First-principles data

PBE run on D023 hafnium trialuminide finished: electronic DOS in a window of about ±0.2 eV centered on the Fermi energy = 0.288 states/eV per atom
PET-OMAD-S (machine-learned potential) run on ordered Cd0.5Hg0.5Te in No. 26, uniaxial strain ∥ [100]: +3.6% finished: cell volume per atom = 35 Å3/atom
r2SCAN run on Y2SeTe2 in No. 187 finished: heat of formation = -1.6 eV/atom
WC run on NdGa3 in Pm-3m, -0.8% biaxial strain in the (001) plane finished: net magnetization = 0.0 Bohr magnetons per atom
r2SCAN run on TaTiSi4 in No. 38 (remark: doubtful: it includes the strain energy of another functional's geometry) finished: heat of formation = -0.4 eV/atom
PBE+D3(BJ) run on NbW3S8 in No. 187 finished: heat of formation = -1.0 eV/atom
PBEsol run on gallium mononitride finished: cell volume per atom = 12 Å3/atom; vs experiment: volume = 11.52 Å³/atom (diffraction)
optB88-vdW run on Co3Ni4Cu in No. 10 finished: net magnetization = 0.9 Bohr magnetons per atom
HSE06@PBE run on Ge2Ga2O5 in No. 164 finished: computed Eg = 1.5 eV
PBEsol run on Co2GeSi in P21 finished: cell volume per atom = 11 Å3/atom
RPBE run on yttrium orthoniobate in No. 65 finished: electron effective mass = 0.87 m0
HSE06 run on plumbous oxide in No. 129 finished: computed Eg = 2.0 eV; vs experiment: band gap = 1.9 eV (tetragonal, indirect)
rev-vdW-DF2 run on WTiS2Te2 in No. 156 (remark: doubtful: it includes the strain energy of another functional's geometry) finished: heat of formation = -0.7 eV/atom
PBE run on YCrB3C in Pbam finished: net magnetization = 0.0 Bohr magnetons per atom
PBE+D3(BJ) run on InCuP2O6 in No. 5 finished: computed Eg = 0.5 eV
PBE+D3(BJ) run on NbPtSe2Te2 in P2/m, at 2 GPa finished: electronic DOS in a window of about ±0.2 eV centered on the Fermi energy = 0.729 states/eV per atom